When monoclinic LiHg<sub>2</sub>TlSe<sub>3</sub>S (space group Cm) is calculated with PBEsol, the E<sub>form</sub> is -0.41 eV per atom.

We ran PBEsol on hexagonal CaCu<sub>2</sub>Al (space group P6<sub>3</sub>/mmc) and found that its bulk modulus K is 59 GPa.

When tetragonal Nb<sub>5</sub>Ag (space group P4/mmm) is calculated with HSE06, the average volume per atom is 17.9 Å³ per atom.

We ran r²SCAN on monoclinic SrCaGe<sub>2</sub>Se<sub>4</sub> (space group P2/m) ((001) in-plane biaxial strain of -1.2%) and found that its E<sub>strain</sub> is 2.041 meV per atom and its ⟨σ<sub>∥</sub>⟩ (tension positive) is -1.079 GPa.

We ran r2SCAN+rVV10 on hexagonal SnBeSeTe (space group P6<sub>3</sub>mc) and found that its lowest zone-center optical phonon frequency (negative if imaginary) is 14.96 cm⁻¹.

When tetragonal InScB<sub>2</sub>As<sub>4</sub> (space group I-42m) is calculated with PBEsol, the average volume per atom is 18.9 Å³ per atom.

When tetragonal Fe<sub>8</sub>B<sub>3</sub>C (space group P422) is calculated with LDA, the density of electronic states g(E) within roughly 0.4 eV on either side of the Fermi level is 0.882 states/eV per atom, the spin polarization near the Fermi level is -16.92 % and the largest local magnetic moment (spin contribution) is 1.795 μB.

We ran PET-OMat-S (machine-learned potential) on orthorhombic HfTa<sub>3</sub>C<sub>4</sub> (space group Cmmm) and found that its E<sub>form</sub> is -0.76 eV per atom.

We ran r2SCAN+SOC on hexagonal TaVN<sub>2</sub> (space group P-6) and found that its density of electronic states g(E) within roughly 0.4 eV on either side of the Fermi level is 0.258 states/eV per atom.

When tetragonal Sc<sub>2</sub>PN (space group P4/mmm) (at 4.5 gigapascals) is calculated with MS-PBEl, the density of electronic states g(E) within roughly 0.2 eV on either side of the Fermi level is 0.063 states/eV per atom.

When InGa2N2Sb (space group Imm2) is calculated with HSE06, the density of electronic states g(E) within roughly 0.4 eV on either side of the Fermi level is 0.144 states/eV per atom.

We ran LDA on BaSrCu2Zn2 (space group P-3m1) and found that its average volume per atom is 22.8 Å³ per atom.

When tetragonal CaAg<sub>2</sub>GaS<sub>4</sub> (space group I-42m) is calculated with PBEsol, the E<sub>form</sub> is -0.79 eV per atom.

When monoclinic CsKSn<sub>2</sub>O<sub>3</sub> (space group C2) is calculated with MACE-MPA-0+D3(BJ) (machine-learned potential), the lowest zone-center optical phonon frequency (negative if imaginary) is 44.76 cm⁻¹.

We ran TM on WMoPt2 (space group Pmm2) and found that its E<sub>form</sub> is -0.28 eV per atom.

We ran HSEsol on Zn2SSe (space group Pmm2) and found that its calculated smallest direct gap is 2.625 eV.

We ran PBEsol+DMFT on ZnNi2AuN (space group P4/mmm) (on the lattice of MgNi2AuN) and found that its largest long-lived d-shell local moment in the paramagnetic state is 0.101 μB, its largest instantaneous d-shell magnetic moment is 1.034 μB and its quasiparticle mass enhancement 1/Z is 1.424.

We ran LDA on monoclinic NaC<sub>2</sub>O<sub>2</sub> (space group C2/m) (remark: doubtful: it relaxed to a cell whose proportions differ from the given one's by over 8%) and found that its E<sub>form</sub> is -1.10 eV per atom.

We ran LDA on 4H-SnS<sub>2</sub> (sheared by +1.5% between the [1-100] and [11-20] axes) and found that its calculated smallest direct gap is 1.450 eV. Experiment gives unstrained SnS2 (P-3m1) a smallest direct gap of 2.88 eV (optical measurement).

We ran HSE06 on cubic MgSc<sub>2</sub>Ir (space group Fm-3m) and found that its calculated band-gap energy is 0.00 eV.

We ran HSE06+BSE on monoclinic HgMoO<sub>4</sub> (space group C2/c) ((100) in-plane biaxial strain of +2.4%) and found that its lowest direct exciton binding energy is 0.745 eV, its excitation energy of the lowest-lying bright excitonic state is 3.419 eV and its refractive index at 589 nm including excitonic effects is 2.347.

When ZrRhBi (space group F-43m) is calculated with optB88-vdW, the lowest zone-center optical phonon frequency (negative if imaginary) is 154.4 cm⁻¹.

We ran PBEsol on Mg3BAsO3 (space group P63/mmc) and found that its conduction-band effective mass is 0.10 m₀.

We ran HSE06 on monoclinic InZn<sub>2</sub> (space group C2/m) and found that its average volume per atom is 19.0 Å³ per atom.